{"formula": "CoHfP", "sg": "Pnma, No. 62", "xc": "PBEsol", "D_calc [g/cm3]": 11.27, "mean nearest-neighbor separation [Å]": 2.384, "cell parameter a [Å]": 6.207, "b [Å]": 3.635, "c-axis lattice parameter [Å]": 7.012, "⟨dNN⟩ (Hf site, 13-fold coordination) [Å]": 2.800, "experimental value": "a = 6.295, b = 3.668, c = 7.175 Å (on the paper's own axes)"}
{"formula": "ZrHf₃CN₃", "sg": "Pm, No. 6", "xc": "PET-OMAD-S (machine-learned potential)", "V/N [Å3/atom]": 11.7}
{"formula": "ZrTiO4", "sg": "Cmmm", "xc": "PBE", "formation energy per atom [eV/atom]": -3.19, "experimental value": "ZrTiO4 (Pbcn): formation enthalpy -2024.1 kJ/mol (298 K)"}
{"formula": "FeSb2", "sg": "I4/mcm", "xc": "PBEsol", "remark": "not the ground state", "V/N [Å3/atom]": 19.0, "experimental value": "FeSb2 (Pnnm): volume 20.32 Å³/atom (diffraction)"}
{"formula": "Na4MgTe2Cl2", "sg": "I4/mmm", "case": "-0.75% uniaxial strain along [110]", "xc": "LDA", "theoretical min. direct gap [eV]": 1.138}
{"formula": "rock-salt RbBr", "sg": "Fm-3m", "xc": "GW (G0W0 from PBE)", "theoretical E_gap [eV]": 6.83, "experimental value": "band gap 7.4 eV (rocksalt)"}
{"formula": "Cu₂LiCsCl₆", "sg": "I4̄m2, No. 119", "case": "at 1.5 gigapascals", "xc": "PET-OMat-S (machine-learned potential)", "V/N [Å3/atom]": 23.3}
{"formula": "TaBaO₃", "sg": "Pm3̄m, No. 221", "xc": "r2SCAN", "Hill-averaged shear modulus GH [GPa]": 100.9, "Hill-averaged Young's modulus [GPa]": 258.3, "C11 [GPa]": 375.3, "C12 [GPa]": 105.8, "C44 [GPa]": 83.03, "Hill-averaged Poisson ratio": 0.280}
{"formula": "Nd3Fe3Sb7", "sg": "P63/m", "xc": "PBE", "V/N [Å3/atom]": 24.8}
{"formula": "Cu₃TaTi₂", "sg": "P3m1, No. 156", "xc": "r2SCAN+SOC", "density of states within about 0.2 eV of the Fermi energy [states/eV per atom]": 0.947}
{"formula": "CrTiBi₂O₈", "sg": "I4̄, No. 82", "xc": "PBE", "remark": "doubtful", "D_calc [g/cm3]": 6.755, "mean nearest-neighbor separation [Å]": 1.872, "cell parameter a [Å]": 5.220, "c-axis lattice parameter [Å]": 11.65, "⟨dNN⟩ (Cr site, 4-fold coordination) [Å]": 1.670}
{"formula": "MoWO5", "sg": "Amm2", "xc": "SevenNet-0 (machine-learned potential)", "V/N [Å3/atom]": 14.2}
{"formula": "In₃AlSb₄", "sg": "P4̄3m, No. 215", "xc": "RPBE", "theoretical E_gap [eV]": 0.00}
{"formula": "Bi4S3Te3", "sg": "P2/m", "xc": "PBE+D3(BJ)", "remark": "without LO-TO splitting", "maximum zone-center phonon frequency (no LO-TO splitting) [cm⁻¹]": 228}
{"formula": "BaSrTi2O6", "sg": "Pmm2", "case": "+2.25% uniaxial strain along [100], other dimensions held", "xc": "PBEsol", "strain-induced change in total energy [meV atom⁻¹]": 5.397, "stress along the uniaxial loading direction (positive for tension) [GPa]": 6.379}
{"formula": "Pt₄MgLi", "sg": "P6̄, No. 174", "xc": "LAK", "remark": "doubtful: it includes the strain energy of another functional's geometry", "formation energy per atom [eV/atom]": -0.53}
{"formula": "InCdScO₄", "sg": "R3m, No. 160", "case": "at 10 gigapascals", "xc": "r2SCAN", "theoretical min. direct gap [eV]": 1.925}
{"formula": "NbSc₂MgO₆", "sg": "R32, No. 155", "xc": "PBEsol", "N(EF) [states/eV per atom]": 0.414}
{"formula": "AgIn2Au", "sg": "Cmmm", "xc": "PBE", "theoretical E_gap [eV]": 0.00}
{"formula": "8H-SiC", "sg": "P63mc", "case": "-0.8% biaxial strain in the (0001) plane", "xc": "PBE", "conduction-band effective mass [m0]": 0.38, "experimental value": "unstrained SiC (phase not stated): electron mass 0.6 m_e (mean value)"}
{"formula": "Hf5ZrCN5", "sg": "Cm", "case": "-2.4% uniaxial strain along [001]", "xc": "PET-OMat-S (machine-learned potential)", "strain-induced change in total energy [meV atom⁻¹]": 7.486, "stress along the uniaxial loading direction (positive for tension) [GPa]": -8.495}
{"formula": "alpha-sodium disulfide", "xc": "PBEsol+D3", "conduction-band effective mass [m0]": 0.37}
{"formula": "B2 ZnY", "sg": "Pm3̄m, No. 221", "case": "(111) biaxial strain, ε = -1%", "xc": "LDA", "lowest ω_opt(Γ) (< 0 if imaginary) [cm⁻¹]": 147.7}
{"formula": "stannite Cu2MnSnS4", "sg": "I-42m", "case": "+1.5% biaxial strain in the (001) plane", "xc": "MACE-MPA-0 (machine-learned potential)", "strain-induced change in total energy [meV atom⁻¹]": 1.779, "mean in-plane stress σ∥ (positive = tensile) [GPa]": 0.918}